{"compound": "TlCl2", "space_group": "P4/nbm", "method": "r²SCAN+rVV10", "B0 [GPa]": 20}
{"compound": "alpha-Ga2O3", "space_group": "R-3c", "method": "HSE06 hybrid DFT", "cell volume per atom [Å^3/atom]": 10, "experimental value": "Ga2O3 (C2/m): volume 10.44 Å³/atom (273 K, diffraction)"}
{"compound": "Li5ReO6", "space_group": "C2/m", "method": "r2SCAN meta-GGA", "shear elastic modulus [GPa]": 69, "E [GPa]": 167}
{"compound": "Ca2NiN2", "space_group": "I4/mmm", "method": "r2SCAN meta-GGA", "shear elastic modulus [GPa]": 53.6, "E [GPa]": 135}
{"compound": "Na3GaGeO5", "space_group": "Pna21", "method": "r2SCAN meta-GGA", "crystal density [g/cc]": 3.58, "energy above the lowest-energy combination of other phases [meV/atom]": 5, "cohesive energy [eV/atom]": 4.40}
{"compound": "LiInSe2", "space_group": "P-4m2", "method": "HSE06 hybrid DFT", "calculated smallest direct band-gap energy Eg,dir [eV]": 2.16, "experimental value": "LiInSe2 (Pna21): band gap 2.83 eV (298 K)"}
{"compound": "ScTe", "space_group": "P6_3/mmc", "method": "DFT (PBE)", "crystal density [g/cc]": 5.62, "energy above the lowest-energy combination of other phases [meV/atom]": 14, "cohesive energy [eV/atom]": 4.43, "D(EF) [per eV per atom]": 0.58, "experimental value": "ScTe (hexagonal, P63/mmc): density 5.65 g/cm³ (298 K)"}
{"compound": "Li3Zn2SbO6", "space_group": "C2/m", "method": "r²SCANh", "formation energy per atom [eV/atom]": -1.9}
{"compound": "Mg3Pd", "space_group": "P6_3/mmc", "method": "r2SCAN meta-GGA", "formation energy per atom [eV/atom]": -0.4}
{"compound": "Ti3Fe2Co2Si", "space_group": "P-4m2", "method": "r2SCAN meta-GGA", "formation energy per atom [eV/atom]": -0.4}
{"compound": "Na3Fe4As4", "space_group": "P4mm", "method": "r2SCAN meta-GGA", "total magnetic moment per atom [μB per atom]": 0.0}
{"compound": "β-tridymite SiO2", "space_group": "P63/mmc", "method": "HSE06 hybrid DFT", "cell volume per atom [Å^3/atom]": 17, "experimental value": "volume 15.23 Å³/atom (diffraction)"}
{"compound": "MgTiRh2", "space_group": "Fm-3m", "method": "r2SCAN meta-GGA", "cell volume per atom [Å^3/atom]": 14}
{"compound": "LiAgI2", "space_group": "I4_1/amd", "method": "r2SCAN meta-GGA", "formation energy per atom [eV/atom]": -0.8}
{"compound": "KSbSe2", "space_group": "P-1", "method": "HSEsol", "calculated smallest direct band-gap energy Eg,dir [eV]": 2.05, "calculated band gap including spin-orbit coupling [eV]": 2.00, "crystal density [g/cc]": 4.35, "energy above the lowest-energy combination of other phases [meV/atom]": 8}
{"compound": "U2O5", "space_group": "P63/mmc", "method": "r2SCAN meta-GGA", "total magnetic moment per atom [μB per atom]": 0.0}
{"compound": "SiPN3", "space_group": "Cc", "method": "r2SCAN meta-GGA", "crystal density [g/cc]": 2.99, "energy above the lowest-energy combination of other phases [meV/atom]": 8, "cohesive energy [eV/atom]": 5.30}
{"compound": "HfAg", "space_group": "P4/nmm", "method": "r2SCAN meta-GGA", "calculated energy gap [eV]": 0.0}
{"compound": "Rb2MgGe4", "space_group": "F-43m", "method": "r2SCAN meta-GGA", "formation energy per atom [eV/atom]": -0.2}
{"compound": "TlCl3", "space_group": "C2/m", "method": "r2SCAN meta-GGA", "cell volume per atom [Å^3/atom]": 30}
{"compound": "VWC2", "space_group": "P3m1", "method": "r2SCAN meta-GGA", "remark": "the magnetic order is undecided", "maximum on-site magnetic moment [μB]": 0.40, "Js [T]": 0.06, "abs(P(EF)) [%]": 37, "FM stabilisation energy against the most favourable competing order [meV per magnetic atom]": 0.0}
{"compound": "TlAlSi2S6", "space_group": "I4/mcm", "method": "r²SCAN+rVV10", "cell volume per atom [Å^3/atom]": 26}
{"compound": "CaCrF5", "space_group": "C2/c", "method": "r²SCAN+U", "cell volume per atom [Å^3/atom]": 14, "experimental value": "volume 14.11 Å³/atom (diffraction)"}
{"compound": "Cs4HgCrCl8", "space_group": "C2/m", "method": "r²SCAN+U", "cell volume per atom [Å^3/atom]": 34}